{"formula": "monoclinic SrO2 (strontium dioxide)", "sg": "C2/c", "xc": "BEEF-vdW", "atomic volume [Å³ per atom]": 15.9, "experiment": "SrO2 (I4/mmm): volume 13.76 Å³/atom (diffraction)"}